ZrNbAs$_{2}$ (space group P6$_{3}$mc) | SevenNet-l3i5 (machine-learned potential) | volume: 19.3 Å³ per atom
MgLa$_{2}$HfO$_{6}$ (space group R3) | DFT-r2SCAN (remark: doubtful) | mean electron effective mass: 2.55 electron masses
VGe (space group Cm), at 3 GPa | DFT (LDA) | density of states within about 0.2 eV of the Fermi level: 0.708 states/eV per atom
AgNi$_{7}$ (space group P4/mmm), same cell size and shape as AgCu$_{7}$ | HSE12s | computed band gap: 0.00 eV
MgZr$_{3}$Pt$_{2}$CuAl$_{2}$ (space group Amm2) | PET-OMat-S (machine-learned potential) | lowest optical phonon at the zone centre (negative if imaginary): 101.2 cm⁻¹
ScIrCoGa (space group F$\bar{4}$3m) | WC | lowest optical phonon at the zone centre (negative if imaginary): 177.2 cm⁻¹
HfMo$_{4}$Se$_{10}$ (space group P$\bar{3}$m1) | r²SCAN+rVV10 (remark: without LO-TO splitting) | highest zone-center phonon frequency: 299 cm⁻¹
Mg$_{2}$B (space group P$\bar{3}$m1) | DFT-HSE06 | density of states within about 0.2 eV of the Fermi level: 0.189 states/eV per atom | shear modulus (Hill average): 46.37 GPa | Young's modulus (Hill average): 113.7 GPa | elastic constant C11: 186.7 GPa | elastic constant C12: 41.81 GPa | elastic constant C13: 16.47 GPa
Cd$_{2}$Hg$_{2}$SeS$_{2}$Te (space group Pm), uniaxial strain ∥ [010]: -1% | Hartree-Fock | computed smallest direct gap: 6.026 eV
ZnAl (space group R$\bar{3}$m) | DFT (LDA) | density of states within about 0.2 eV of the Fermi level: 0.328 states/eV per atom
Ag2ZnTiS3Te (space group Cm) | DFT-PBEsol (remark: doubtful) | static dielectric constant: 15.0
CaNi2AgZn2 (space group P-3m1) | DFT-PBEsol | density of states within about 0.2 eV of the Fermi level: 0.500 states/eV per atom | shear modulus (Hill average): 34.39 GPa | Young's modulus (Hill average): 89.90 GPa | elastic constant C11: 167.3 GPa | elastic constant C12: 83.39 GPa | elastic constant C13: 50.09 GPa
low-pressure magnesium boron nitride, under biaxial strain of -1.5% in the (0001) plane | rVV10 | volume: 12.4 Å³ per atom [lab value: unstrained Mg3BN3 (P63/mmc): volume = 12.46 Å³/atom (diffraction)]
TaTiW (space group Imma) | EAM (force field) (remark: without LO-TO splitting) | highest zone-center phonon frequency: 443 cm⁻¹
dhcp palladium | GFN1-xTB (tight binding) | lowest optical phonon at the zone centre (negative if imaginary): 37.54 cm⁻¹
AlB$_{2}$P$_{3}$ (space group P3m1), uniaxial strain ∥ [0001]: -0.75% | LDA (VWN) | computed smallest direct gap: 1.435 eV
Na$_{3}$HF$_{2}$ (space group Immm), uniaxial strain ∥ [001]: +1.6% | evGW0@r²SCAN | computed band gap: 8.63 eV
Sc4Nb4Sn3Ge (space group I4mm) | DFT-r2SCAN | density of states within about 0.4 eV of the Fermi level: 0.752 states/eV per atom | highest zone-centre vibration of the computed cell: 248.5 cm⁻¹
YMnPb (space group P6$_{3}$/mmc) | DFT-PBEsol | volume: 21.9 Å³ per atom
HfCu$_{4}$Zn (space group F$\bar{4}$3m) | PBEsol+SOC | density of states within about 0.2 eV of the Fermi level: 0.197 states/eV per atom
InYAuAg (space group F$\bar{4}$3m) | DFT-PBEsol (remark: without LO-TO splitting) | highest zone-center phonon frequency: 159 cm⁻¹
Co2C (space group Pnnm), -0.75% biaxial strain in the (001) plane | DFT-HSE06 (remark: without LO-TO splitting) | highest zone-center phonon frequency: 679 cm⁻¹
EuMn2Sb2 (space group P3m1) | DFT-r2SCAN (remark: without LO-TO splitting) | highest zone-center phonon frequency: 203 cm⁻¹
La$_{6}$CoO$_{12}$ (space group R$\bar{3}$) | DFT-r2SCAN | formation energy: -3.01 eV per atom